Computed values

## CoBr2 (space group Pnnm)
r2SCAN+U+rVV10 results
heat of formation: -0.62 eV/atom
expt.: CoBr2 (C6, P-3m1): formation enthalpy -220.9 kJ/mol, or -0.7632 eV/atom (298 K)

## potassium chromium trifluoride (space group Fmmm, orthorhombic)
r2SCAN+U results
conduction-band-edge exchange splitting ΔEex: 0.00 eV

## CdBe3S4 (space group P-43m)
HSEsol results
volume per atom: 16.5 Å3/atom

## silver gallium telluride (space group P-4m2, tetragonal)
HSE06 with spin-orbit coupling results
calculated energy band gap: 0.31 eV
expt.: AgGaTe2 (I-42d): band gap 1.32 eV

## MoCsF₄ (space group P-62m, hexagonal)
DFT (r2SCAN) results
mass density: 4.36 g/cc
energy relative to the most stable decomposition products: 29 meV per atom
cohesive energy Ec: 4.43 eV/atom

## cesium magnesium phosphate (space group P2₁/c, monoclinic)
DFT (r2SCAN) results
heat of formation: -2.73 eV/atom

## NiLa₂LiO₆ (space group R-3, rhombohedral)
DFT (PBEsol) results
volume per atom: 10.8 Å3/atom

## In₃TlCl₄ (space group R3, rhombohedral)
r2SCAN+rVV10 results
mass density: 5.01 g/cc
cohesive energy Ec: 2.97 eV/atom